CuAu$_2$Pd$_5$ (I4/mmm), [100] axis strained uniaxially by +0.75% | PBEsol | volume 14.8 Å³ per atom
Cu$_3$CoTa$_4$Nb$_4$Ti$_4$ (P$\bar{4}$3m) | HSE06 (remark: doubtful: the cells may be in different spin or electronic states, so their differences needn't come from the stated change) | volume 16.2 Å³ per atom
PdSc$_2$Si$_2$ (C2/m), [001] axis strained uniaxially by +2.4% | PBEsol | volume 17.1 Å³ per atom
PtZr3S6Se2 (R-3m), +1.6% uniaxial strain along [0001] | PBEsol | volume 22.4 Å³ per atom
Al$_2$Ga$_5$InP$_2$As$_6$ (Fmm2), -1.5% equibiaxial strain in (001) | r2SCAN | volume 22.4 Å³ per atom
CrNbN (P4/nmm), +1.6% equibiaxial strain in (100) | SOGGA | volume 11.0 Å³ per atom [lab value: unstrained CrNbN (P4/nmm): volume 11.36 Å³/atom (diffraction)]
InZn$_2$Sb$_2$ (I4/mmm) | vdW-DF-cx | volume 24.3 Å³ per atom
tungsten(VI) oxytetrachloride (I4) | vdW-DF3-opt1 | volume 22.5 Å³ per atom [lab value: volume 23.94 Å³/atom (diffraction)]
Sc3As2Te (P-3m1) | LAK | volume 22.9 Å³ per atom
β′-RuTa, P = 12 GPa | WC | volume 15.0 Å³ per atom [lab value: RuTa (P4/mmm) at ambient pressure: volume 15.37 Å³/atom (diffraction)]
Ru3Ir2Co2 (R-3m) | MACE-MPA-0 (machine-learned potential) | volume 13.4 Å³ per atom
CHBr3 (P63), at 8 GPa | CHGNet 0.3.0+D3(BJ) (machine-learned potential) | volume 17.1 Å³ per atom
Pt$_3$OsY$_2$Si$_4$ (P$\bar{4}$m2), +1.2% equibiaxial strain in (001) | r2SCAN | volume 17.1 Å³ per atom
Ni$_3$PdTi$_2$HfP$_4$ (Pm), -2% equibiaxial strain in (001) | PET-MAD-S 1.6 (machine-learned potential) | volume 13.8 Å³ per atom
Ru$_2$MoNb$_3$ (P4/mmm), +2% equibiaxial strain in (001) | MACE-MPA-0 (machine-learned potential) | volume 16.8 Å³ per atom
Sn$_3$Nb$_2$S$_2$Se$_8$ (P3m1) | rev-vdW-DF2 | volume 23.9 Å³ per atom